Calculated properties

RbSnTe2 (space group I4/mcm) by r²SCAN → density ρ 5.07 g/cm^3, E_hull (compound itself excluded from the hull) 38 meV per atom, atomization energy per atom 2.80 eV per atom, DOS at EF 0.29 per eV per atom
YHf2N3 (space group P-3m1), dilute Fe solute by r²SCAN → enthalpy of solution of Fe 1.76 eV, heat of solution of iron at its solubility limit 1.76 eV, volume change per Fe solute atom -1.8 Å3
LaGaOSe2 (space group Pca21) by r²SCAN → theoretical smallest valence-to-conduction band separation at the same k-point 2.07 eV
TiPo (space group P63/mmc) by r²SCAN → bulk modulus B 51 GPa
Mg2Al2Se4S (space group P3m1) by HSE06 → theoretical smallest valence-to-conduction band separation at the same k-point 2.23 eV
1T-SnSe2 by DD-RSH-CAM with spin-orbit coupling → theoretical energy gap 1.36 eV [lab value: band gap 1.23 eV (piezoreflectance and absorption)]
Zn2SnSiP4 (space group I-4) by r2SCAN+rVV10 → density ρ 4.06 g/cm^3, E_hull (compound itself excluded from the hull) 8 meV per atom, atomization energy per atom 3.55 eV per atom
Sr3Nb2O8 (space group R-3m) by HSEsol → magnetic moment 0.00 μB per atom
CaSn(BO3)2 (space group R-3) by r2SCAN+rVV10 → shear modulus μ 65 GPa, Young's modulus E 169 GPa
CsSb (space group P212121), (001)-oriented surface by r2SCAN+rVV10 → surface energy per unit area 0.22 J m-2
Tm5URu6 (space group Immm) by r²SCAN (remark: 4f levels left out) → theoretical energy gap 0.00 eV
Ba2CdTe3 (space group Pnma) by r2SCANh → ΔEf -1.65 eV per atom